Computed values

We ran r2SCAN on Nb2AlC (R-3m) (-1.5% biaxial strain in the (0001) plane) and found that its a is 3.069 Å, its c-axis lattice parameter is 21.41 Å, its ρ is 6.413 g/cm³, its average nearest-neighbor distance is 2.354 Å, its min. Nb–1NN distance is 2.165 Å and its longest Nb–X distance (X = first-shell neighbor) is 2.165 Å. Measurements on unstrained Nb2AlC (P63/mmc) find a density of 6.5 g/cm³ (theoretical density from lattice parameters). When LiLuRuH6 (F-43m) is calculated with PBEsol, the elastic stiffness coefficient c44 is 57.32 GPa, the isotropic Poisson ratio (VRH) is 0.216, the aggregate compressional wave velocity VP is 4.881 km/s, the transverse elastic wave velocity in the polycrystal is 2.938 km/s and the θD^el is 479.5 K. When Ge5Si3 (R3m) (ε_[11-20] = +2.4%, uniaxial) is calculated with PBEsol (remark: without LO-TO splitting), the maximum zone-center phonon frequency (no LO-TO splitting) is 399 cm-1. When TaCu2Al (P4/mmm) (on the lattice of TaCo2Al) is calculated with LDA, the average electron speed at the Fermi level is 5.799 10⁵ m/s. When Na2FeO2 (P-3m1) is calculated with PBEsol (remark: not the ground state), the ρ is 3.130 g/cm³, the average nearest-neighbor distance is 2.167 Å, the a is 3.086 Å, the c-axis lattice parameter is 8.608 Å and the Fe-site bond length averaged over the 6 nearest neighbours is 2.103 Å. When Al5N2As3 (I-4m2) is calculated with HSE06, the electron effective mass is 0.34 mₑ. We ran GFN1-xTB (tight binding) on h-boron nitride (sheared by +3.6% between the [11-20] and [0001] axes) and found that its lowest ω_opt(Γ) (< 0 if imaginary) is 10.55 cm-1. When InAl4P3N2 (R3m) is calculated with PET-OMAD-S (machine-learned potential), the incompressibility is 98 GPa. When cobalt distannide (CoSn2) (I4/mcm) (ε_[100] = +1.2%, uniaxial) is calculated with PBEsol, the lowest ω_opt(Γ) (< 0 if imaginary) is 103.9 cm-1. When fcc copper is calculated with HSE06, the volume per atom is 12 A^3/atom. Experimentally, it has a volume of 11.58 Å³/atom (diffraction). When SrNiAuZn2 (Cmcm) is calculated with PBEsol, the density of states N(E) averaged over approximately EF ± 0.4 eV is 0.515 states/eV per atom, the G_VRH is 21.31 GPa, the E_Hill is 58.73 GPa, the highest Γ-point phonon frequency of the simulation cell is 227.3 cm-1, the isotropic Poisson ratio (VRH) is 0.378 and the aggregate compressional wave velocity VP is 3.608 km/s. When MgY3N (Pm-3m) is calculated with MACE-MPA-0 (machine-learned potential), the volume per atom is 23 A^3/atom.